formula, space group, case, measured, functional, remark, result
BaZrAs2O8, P-3, "Ge substituting for As, 1 in 6", -, DFT (PBEsol), -, net μ_spin per cell 1 Bohr magnetons; largest local spin magnetic moment μ_spin 0.420 Bohr magnetons
Pd6AgBi, P4/mmm, -, -, PET-OMat-S (machine-learned potential), -, B0 133 GPa
LaSe2 (lanthanum diselenide), "C2/m, No. 12", "neutral F in an interstitial position (F_i), supercell of 24 atoms, under selenium-rich conditions", -, HSE06 hybrid DFT, doubtful: it includes the strain energy of another functional's geometry, formation energy -1.87 eV
ZrOTe, "P4/nmm, No. 129", "isolated sheet, 1L", -, mTASK, -, hole conductivity effective mass (directional harmonic mean) 0.310 m₀
Ir6Ti6Zr5Y, "Cm, No. 8", mid pair, -, r2SCAN+D3(BJ), doubtful: it includes the strain energy of another functional's geometry, binding energy Eb of the defect pair (negative for attraction) -0.017 eV
Zn4AuPd3, "P4/mmm, No. 123", -, -, vdW-DF2, doubtful: it includes the strain energy of another functional's geometry, heat of formation -0.36 eV/atom
Al2CuPtTi2, "P-6m2, No. 187", -, -, DFT (PBEsol), -, heat of formation -0.61 eV/atom
HfWSi, Pnma, "Ir substituting for W, 1 in 8", -, OFR2, doubtful: it includes the strain energy of another functional's geometry, substitution energy -0.20 eV
CaCuBi, P63mc, "(10-10) surface, 11.9 Å film", -, DFT (PBEsol), "doubtful: the cells may differ in a second way, such as a distortion that only some of them made, so their differences needn't come from the stated change", DOS near EF (about ±0.2 eV) 0.183 states/eV per atom
Hf2Zr3Se4Te6, Cm, -, -, r2SCAN+D3(BJ), -, volume per atom 28.9 Å³ per atom
ZrRhGe, Pnma, -, -, DFT (PBEsol), -, volume per atom 16.4 Å³ per atom
FePd5, -, "(010) film, about 11 Å thick, with Pt for the outermost Pd", -, HSE03, -, magnetization M 0.89 μB per atom
Al2CuSc3, "P4/mmm, No. 123", -, -, WC, -, calculated band gap 0.00 eV
HfTiCoIn, P4mm, "(110) surface, 8.4 Å film", -, DFT (PBEsol), -, E_vac − EF 4.17 eV
RuAgKCl6, "P312, No. 149", -, -, HSE03, -, calculated largest energy gap near the Fermi level 1.206 eV; calculated energy gap between occupied and unoccupied states 1.183 eV; largest local spin magnetic moment μ_spin 1.506 Bohr magnetons
Ni3Pd, "R-3m, No. 166", -, -, r2SCAN meta-GGA, -, volume per atom 11.8 Å³ per atom
MgCa2O3(001) surface, "Immm, No. 71", slab thickness = 14.6 Å, -, rigid-ion Morse (force field), -, surface formation energy 1.51 J/m²
ordered GaP0.25As0.75, "P-4m2, No. 115", "Ge at the P position (Ge_P), 1-in-4 replacement", -, MACE-MPA-0+D3(BJ) (machine-learned potential), -, substitution energy 1.01 eV
ordered Zn0.5Cd0.3Hg0.2Se0.2Te0.8, "Pm, No. 6", -, -, DFT (PBEsol), -, ΔH_mix relative to Cd4HgSeTe4 (R3m) and Zn4HgSeTe4 (R3m) 3.087 meV/atom
Ni2YbP2(100) surface, "I4/mmm, No. 139", slab thickness = 5.8 Å, -, DFT (PBEsol), -, DOS near EF (about ±0.2 eV) 1.570 states/eV per atom
Au8Rh(100) surface, "I4/mmm, No. 139", slab thickness = 8.6 Å, -, r2SCAN meta-GGA, -, average nearest-neighbour interatomic distance 2.779 Å; vertical distance between the film's topmost and bottommost nuclei 7.030 Å; minimum atomic pair distance r_min 2.714 Å
MnCoPt2Ni2, P2/m, "(001) surface, 6.3 Å film", -, PBEsol+DMFT, -, calculated band gap 0.00 eV
BaMgF4 (barium magnesium tetrafluoride), "Cmc2_1, No. 36", "(010) facet, slab thickness = 14.6 Å", bulk BaMgF4 (Cmc21): optical gap = 9.5 eV (absorption onset from transmission and excitation spectra), HSE06 hybrid DFT, -, calculated band gap 8.54 eV
MgV5Ru6, Immm, "(001) surface, 12.6 Å film", -, r2SCAN+rVV10, -, DOS near EF (about ±0.2 eV) 0.814 states/eV per atom
Sn4Ni3Pt2, "P3m1, No. 156", "neutral Sn-on-Pt antisite (Sn_Pt) (8-fold site), 36-site supercell", -, HSE06 hybrid DFT, -, DOS near EF (about ±0.4 eV) 0.341 states/eV per atom
Ti4Pt4GeSi3, R3m, "neutral Ti vacancy (site 1 of 4), 36-atom cell", -, HSE06 hybrid DFT, "doubtful: the moment doesn't fit the electron count, so bands are partly filled on this k-mesh", calculated largest energy gap near the Fermi level 0.604 eV; calculated energy gap between occupied and unoccupied states 0.000 eV; net μ_spin per cell 1 Bohr magnetons; largest local spin magnetic moment μ_spin 0.142 Bohr magnetons
PtSn2S4Se2, "Cm, No. 8", "isolated sheet, 1L", -, PET-OMAD-S+D3(BJ) (machine-learned potential), -, heat of formation -0.36 eV/atom
Sc9Al3N2, P-3m1, "neutral Sc vacancy (13-fold site), 28-atom cell", -, r2SCAN meta-GGA, -, mean radial shift ⟨Δr⟩ of the defect's first neighbours (negative if inward) 0.056 Å; maximum host-atom displacement 0.161 Å
Sc3InHf2N6, Pm, "neutral B interstitial, 24-atom cell", -, DFT (PBEsol), -, DOS near EF (about ±0.4 eV) 0.229 states/eV per atom
Zr6N5O, "C2/m, No. 12", -, -, MACE-MPA-0 (machine-learned potential), -, B0 230 GPa
WPd9Zn2, P4/mmm, "Au substituting for Pd (site 3 of 4), 11.1% Au", -, MS-PBEl, -, DOS near EF (about ±0.4 eV) 0.516 states/eV per atom
ordered Ge0.5Sn0.5S0.5Te0.5, "Cm, No. 8", -, -, HSE06 hybrid DFT, doubtful: the result may have an error that comes from the set-up or the analysis, calculated band gap 0.38 eV